Simulation summary

Formula; Symmetry; Case; Theory; Remark; Result; measured
InGaPAs; Pmm2; ε_biax = +1.6% in the (001) plane, all other strains zero; M08-SO; -; calculated band gap 2.46 eV; -
CoNi2InSb; P-6m2; -; MACE-MPA-0 (machine-learned potential); -; volume 15.6 Å³/atom; -
BaAgAlF6; P312; -; mTASK; -; "onset of strong absorption (10 per μm) 9.293 eV; reflectance at 589 nm 2.297 %; refractive index at 589 nm 1.357; extinction coefficient at 589 nm 0.000; refractive index at 193 nm 1.419; extinction coefficient at 193 nm 0.005"; -
Ti6P2O; C2/m; -; HISS; -; calculated band gap 0.00 eV; -
TiPd2; I4/mmm; uniaxially strained by +3% along [100]; MS2; -; "density of states within about 0.2 eV of the Fermi level 0.565 states/eV per atom; mean Fermi velocity 3.786 10⁵ m/s"; -
H2CoO2; P-3m1; -; rev-vdW-DF2; -; "density of states within about 0.2 eV of the Fermi level 0.918 states/eV per atom; spin polarisation near the Fermi level -99.88 %; largest spin moment on one atom 2.612 μB"; -
CdPb4S5; I4/mmm; -; PBEsol; -; volume 24.7 Å³/atom; -
CdHg3STe3; Pmm2; -; HSE06; -; calculated band gap 0.26 eV; -
I2Br; C2; -; PBEsol+D3(BJ); doubtful; hole mass (harmonic mean over directions) 0.967 m_e; -
BaAlBr6; Fm-3m; on the lattice of CaAlBr6; PBEsol; -; density of states within about 0.2 eV of the Fermi level 0.970 states/eV per atom; -
Ni2Ge; P4/nmm; -; MS1; doubtful: it includes the strain energy of another functional's geometry; energy relative to the Pnma structure 34.74 meV/atom; -
Cu4Sn2Te5S; Cm; -; r²SCAN; -; "density 6.094 g/cm³; mean distance to the nearest neighbour 2.535 Å; lattice constant a 21.72 Å; lattice constant b 4.069 Å; lattice constant c 7.390 Å; β of the conventional cell 104.2 °"; -
C6H8B2O4; P-1; -; LDA; doubtful: it includes the strain energy of another functional's geometry; formation energy -0.82 eV/atom; -
C7H7NO2Se4; P21/c; -; rVV10; doubtful; electron effective mass 3.77 m_e; -
Hf2Cu2GaSiAs2; P-4m2; -; PET-OMat-S (machine-learned potential); -; lowest optical phonon at the zone centre (negative if imaginary) 71.46 cm⁻¹; -
Cd6S2Se3Te; Pm; +0.8% uniaxial strain along [001]; PBEsol; -; volume 28.0 Å³/atom; -
Ca2FeMoO6; Fm-3m; -; r2SCAN+SOC; -; magnetic moment 0.40 μB/atom; Ca2FeMoO6 (P21/c): net moment = 0.36 μB/atom (give or take 0.1, with Fe on 4% of the Mo sites, at 5 K, by SQUID magnetometry, on a polycrystal)
Sc2AgGa2; P4/mbm; -; PBEsol; -; "density of states within about 0.2 eV of the Fermi level 0.632 states/eV per atom; shear modulus (Hill average) 56.01 GPa; Young's modulus (Hill average) 139.7 GPa; elastic constant C11 164.6 GPa; elastic constant C12 52.34 GPa; elastic constant C13 69.92 GPa"; -
C10H8; P21/c; -; SOGGA; doubtful: it includes the strain energy of another functional's geometry; formation energy 0.01 eV/atom; formation enthalpy = 78.53 kJ/mol (298.15 K, combustion calorimetry)
Mg3Al2SiO8; Cm; ε_biax = -0.5% in the (010) plane; HSE06; -; calculated band gap 5.38 eV; -
ZrS2; P63mc; -; r2SCAN+D3(BJ); -; volume 23.0 Å³/atom; -
FePtNi3; Imm2; -; PBEsol; -; formation energy -0.07 eV/atom; -
TaTi2W3Al2; C2; -; PBEsol; -; volume 15.7 Å³/atom; -
CoNi12Li3; P4/mmm; -; HSE06; -; calculated band gap 0.00 eV; -
Fe3S4; R-3m; -; r2SCAN+rVV10; -; magnetic moment 0.88 μB/atom; Fe3S4 (Fd-3m): saturation moment per atom = 0.4843 μB (powder, 10 K, magnetometry)
Pb3Sn2ZnS6; C2/m; -; r²SCAN; -; bulk modulus 36 GPa; -
Y5CoPd4; P4/mmm; -; PET-OMat-S (machine-learned potential); -; "elastic constant C44 30.91 GPa; Poisson's ratio (Hill average) 0.336; longitudinal speed of sound in a polycrystal 4.255 km/s; transverse speed of sound in a polycrystal 2.115 km/s; elastic Debye temperature 255.4 K"; -
Rb2CaSe2O8; R-3m; ε_biax = -0.75% in the (0001) plane; GLLB-SC; -; hole mass (harmonic mean over directions) 5.125 m_e; -
WCuRu3; Cm; -; PET-OMat-S (machine-learned potential); -; lowest optical phonon at the zone centre (negative if imaginary) 125.4 cm⁻¹; -
WS2; -; sheet, biaxial strain ε∥ = +0.5%; HSE06; -; electron affinity 4.11 eV; -
Ag2CdSiSe2Te2; Pc; -; r²SCAN; -; formation energy -0.32 eV/atom; -
C18H4F4N4S4; P-1; under an applied pressure of 2 GPa; r2SCAN+D3(BJ); doubtful; electron effective mass 0.80 m_e; -